In experiments on Cr3Si (Pm-3n), the volume is 11.81 Å³/atom (diffraction). Cr3Si (Fm-3m, no. 225) was studied in LDA, where its volume equals 11 Å³/atom.
Cd2Be2S3Se (Amm2) (at 10 GPa) was studied in MACE-MPA-0 (machine-learned potential), where its volume equals 18 Å³/atom.
Within MACE-MPA-0 (machine-learned potential), AgSn2 (R-3m, no. 166) (remark: doubtful: it relaxed to a cell whose proportions differ from the given one's by over 8%) is found to have a volume of 27 Å³/atom.
ordered Hf0.5Zr0.5VSi (I4mm, no. 107) was studied in HSE, where its volume equals 16 Å³/atom.
Within GGA-PBEsol, Ag2CdZrS4 (I-42m, no. 121) is found to have a volume of 24 Å³/atom.
Within r²SCAN, Cs2Na2HgAs2 (R-3m, no. 166) is found to have a volume of 38 Å³/atom.
CsTlO2 (R-3m) (-1.5% biaxial strain in the (0001) plane) was studied in r²SCAN, where its volume equals 18 Å³/atom.
TaTiHfNb3Si4 (Pm) was studied in r²SCAN, where its volume equals 16 Å³/atom.
AgPSe (Pnma, no. 62) was studied in r²SCAN, where its volume equals 23 Å³/atom.
TaInS2 (P-6m2, no. 187) (+2.4% uniaxial strain along [0001]) was studied in PET-OMAD-S (machine-learned potential), where its volume equals 21 Å³/atom.
Ba4CuAg7 (Fmm2, no. 42) was studied in r²SCAN, where its volume equals 29 Å³/atom.
Within GGA-PBEsol, TiWGeSi3 (C2) is found to have a volume of 14 Å³/atom.
Within r²SCAN, MnTiF6 (Fm-3m, no. 225) (-1% uniaxial strain along [111]) is found to have a volume of 16 Å³/atom.
Rb3Al2GaBi3H3 (R3, no. 146) was studied in GGA-PBEsol, where its volume equals 27 Å³/atom.
Within AM05, ZrPd2Au (I4/mmm, no. 139) is found to have a volume of 16 Å³/atom.
Within SevenNet-0 (machine-learned potential), HfRhIrSn (F-43m) is found to have a volume of 17 Å³/atom.